Computed values

LiCs$_{2}$SbCl$_{6}$ (P4/mmm) (at the lattice parameters of Cs$_{2}$LiSbBr$_{6}$) was studied in LDA, where its calculated direct gap E$_{g}$,dir equals 0.687 eV.
Zn$_{2}$SSe (P$\bar{4}$m2) was studied in HSEsol, where its calculated direct gap E$_{g}$,dir equals 2.701 eV.
Within HSE06@PBE, Ga$_{3}$InY$_{2}$N$_{6}$ (P31m) ((0001) biaxial strain, ε = -1%) is found to have a calculated direct gap E$_{g}$,dir of 2.528 eV.
Within HSE06@PBE, Mo$_{4}$S$_{5}$Te$_{3}$ (Pm) is found to have a calculated direct gap E$_{g}$,dir of 1.507 eV.
GaInSSe (R3m) ((0001) biaxial strain, ε = -0.8%) was studied in LDA (VWN), where its calculated direct gap E$_{g}$,dir equals 0.717 eV.
Within PBE, SiGe (P3m1) (-1% uniaxial strain along [1-100]) is found to have a calculated direct gap E$_{g}$,dir of 0.535 eV.
HgCd$_{2}$MgTe$_{4}$ (Pm) (uniaxial [010] strain of -0.75%) was studied in HSE06@PBE, where its calculated direct gap E$_{g}$,dir equals 1.411 eV.
Within HSE06@PBE, GeSiO$_{4}$ (C2/m) (at a pressure of 6 GPa) is found to have a calculated direct gap E$_{g}$,dir of 5.266 eV.
Within PBE0@PBE, Al$_{2}$Te$_{3}$ (P6$_{1}$) is found to have a calculated direct gap E$_{g}$,dir of 2.858 eV. As measured, Al2Te3 (wurtzite, P63mc) has an optical gap of 2.2 eV (300 K).
Within PBE, tetragonal TiBaO$_{3}$ is found to have a calculated direct gap E$_{g}$,dir of 2.274 eV. Experimentally, TiBaO3 (P4mm) has a smallest direct gap of 3.05 eV (298 K, optical absorption).
CuAu-ordered Ga$_{2}$PAs was studied in HSE06@PBE, where its calculated direct gap E$_{g}$,dir equals 2.047 eV. In experiments on GaP0.5As0.5 (alloy, F-43m), the smallest direct gap is 2.04 eV (polycrystal, 1e+17 carriers per cm³, 300 K, electroreflectance).
wurtzite AlP (P6$_{3}$mc) (at the lattice parameters of GaP) was studied in PBE0, where its calculated direct gap E$_{g}$,dir equals 4.040 eV. As measured, unstrained AlP (F-43m) has a smallest direct gap of 3.6 eV (298 K, at zone centre).
Within r2SCAN+rVV10, h-BN (P6$_{3}$/mmc) (biaxially strained by +1.5% in the (0001) plane, cell otherwise fixed) is found to have a calculated direct gap E$_{g}$,dir of 4.006 eV. Measurements on BN (hexagonal (layered), P63/mmc) find a smallest direct gap of 6.42 eV (film, 300 K, photocurrent excitation spectroscopy).
Al$_{2}$YLaO$_{6}$ (P$\bar{3}$m1) was studied in PBE, where its calculated direct gap E$_{g}$,dir equals 3.634 eV.
SnSi$_{3}$C$_{4}$ (P3m1) (biaxially strained by +3% in the (0001) plane, cell otherwise fixed) was studied in GW (G₀W₀@PBE), where its calculated direct gap E$_{g}$,dir equals 3.476 eV.
Within PBE, W3MoSe8 (Imm2) (-0.8% biaxial strain in the (010) plane) is found to have a calculated direct gap E$_{g}$,dir of 1.145 eV.
Within LDA, a sheet of ZrSnS$_{4}$ is found to have a calculated direct gap E$_{g}$,dir of 1.404 eV.
ZnHgS$_{2}$ (P3m1) was studied in HSE03, where its calculated direct gap E$_{g}$,dir equals 1.304 eV.
TaYS$_{4}$ (P$\bar{4}$m2) was studied in HSEsol (remark: doubtful: the step to a band edge, which was taken from another method's bands, may not hold here), where its calculated direct gap E$_{g}$,dir equals 0.659 eV.
Within HSE06, Al$_{4}$Ga$_{2}$PAs$_{5}$ (P3m1) is found to have a calculated direct gap E$_{g}$,dir of 1.905 eV.
Within HSE06@PBE, Na$_{2}$H$_{2}$OSe (Pm) is found to have a calculated direct gap E$_{g}$,dir of 3.901 eV.
Ti$_{2}$SnBaO$_{6}$ (Imm2) was studied in GW (G₀W₀@PBE), where its calculated direct gap E$_{g}$,dir equals 3.540 eV.
In$_{5}$BN$_{6}$ (R3) was studied in HSE06@PBE, where its calculated direct gap E$_{g}$,dir equals 1.073 eV.
TaPb$_{2}$ScO$_{6}$ (Amm2) was studied in r²SCAN, where its calculated direct gap E$_{g}$,dir equals 3.355 eV.
Within PW91, BaSe (Fm$\bar{3}$m) (at the lattice parameters of BaS) is found to have a calculated direct gap E$_{g}$,dir of 1.949 eV. As measured, unstrained BaSe (NaCl structure, Fm-3m) has a smallest direct gap of 3.66 eV (2 K, at X).
Within PBE, MgCdGa4O8 (F-43m) (-2% biaxial strain in the (001) plane) is found to have a calculated direct gap E$_{g}$,dir of 2.185 eV.
Within GW (G₀W₀@PBE), GeSi2 (I-4m2) is found to have a calculated direct gap E$_{g}$,dir of 1.079 eV.
A sheet of AlSe was studied in LDA (VWN), where its calculated direct gap E$_{g}$,dir equals 2.435 eV.
Within PBEsol, MoW$_{2}$O$_{9}$ (P$\bar{3}$m1) ((0001) biaxial strain, ε = +0.75%) is found to have a calculated direct gap E$_{g}$,dir of 0.471 eV.
A sheet of Sn3Se5S was studied in HSE03, where its calculated direct gap E$_{g}$,dir equals 1.687 eV.
Sr2HfSnO6 (Fm-3m) (at 6 GPa) was studied in GW (G₀W₀@PBE), where its calculated direct gap E$_{g}$,dir equals 5.750 eV.
Within GW (G₀W₀@PBE), Janus SnSSe is found to have a calculated direct gap E$_{g}$,dir of 1.937 eV.